DFT results

[PET-MAD-S 1.6 (machine-learned potential)] rutile GeO2 [P42/mnm]: average volume per atom = 9.3 Å³/atom; vs experimental value: volume 9.23 Å³/atom (diffraction)
[PBEsol] MoW2S6, two-dimensional crystal, +1% equibiaxial in-plane strain: electron affinity = 4.14 eV
[PBE] β-FeB [Pnma], -1.2% biaxial strain in the (001) plane: maximum first-shell bond length around boron = 1.783 Å, strain component in the direction normal to (001) = 0.991 %
[SCAN] K2TiMoO6 [P4/mmm], at 5 GPa: density of states N(E) averaged over approximately EF ± 0.2 eV = 0.091 states/eV per atom
[vdW-DF] rutile PtO2 [P42/mnm]: density of states N(E) averaged over approximately EF ± 0.2 eV = 0.617 states/eV per atom
[PBEsol] Pb2CuZr [P4/nmm], +2.4% (001) biaxial strain: average volume per atom = 21.6 Å³/atom
[PBE] YLa3O6 [P3m1], +0.5% (0001) biaxial strain: average volume per atom = 16.0 Å³/atom
[r2SCAN] YSbTe4 [P-6m2]: density of states N(E) averaged over approximately EF ± 0.2 eV = 0.510 states/eV per atom